First-principles data

crystal, symmetry, case, measured, functional, result
Ni2O3, R-3c, "(01-12) surface, slab: large", -, "learned potential, on a structure that it relaxed and DFT didn't", "MLIP adsorption energy of COOH at the MLIP-relaxed geometry, without DFT relaxation -2.57 eV; MLIP adsorption energy of HCOO at the MLIP-relaxed geometry, without DFT relaxation -0.33 eV; E_ads(COOH) − E_ads(HCOO) (MLIP energies, MLIP-relaxed geometry, no DFT relaxation) -2.245 eV"
1T-TiTe2, P-3m1, -, -, r2SCAN+rVV10, shear modulus 20 GPa; Young's modulus E 50 GPa
cubic Sc-Au-Al compound ScAu2Al, Fm-3m, compare: mixture, "band gap = 0 eV (a metal, no gap)", GGA-PBEsol, band gap calculated with the PBEsol functional 0.00 eV
Zr2SnN, P63/mmc, -, -, r²SCAN, shear modulus 78 GPa; Young's modulus E 198 GPa
rhombohedral bismuth scandium oxide, R3c, -, -, r²SCAN, shear modulus 42 GPa; Young's modulus E 109 GPa
trigonal barium niobium oxide (Ba5Nb4O15), P-3m1, -, -, r²SCAN, degree of elongation of the equilibrium particle shape 1; flatness of the equilibrium crystal shape 1.29; Wulff-averaged surface energy 0.86 J m⁻²; 5 nm particle formation energy -3.112 eV atom⁻¹; sphericity of the equilibrium crystal shape 0.94
rhombohedral magnesium cadmium oxide (MgCdO2), R-3m, -, -, r2SCAN+rVV10, energy separation to the next conduction band at the CBM 4.76 eV; minimum splitting between the top two valence bands near the VBM 0.00 eV; effective hole mass m_h* along the direction of smallest mass 0.77 m₀; maximum eigenvalue of the hole effective-mass tensor 2.08 m₀; magnitude of the exchange splitting of the valence band edge 0.00 eV; vertical energy spacing from the valence band edge to the next band below 1.25 eV
Li3AsO4, Pmn21, -, -, HSE, calculated minimum direct band gap 6.60 eV; calculated SOC-corrected band gap 6.47 eV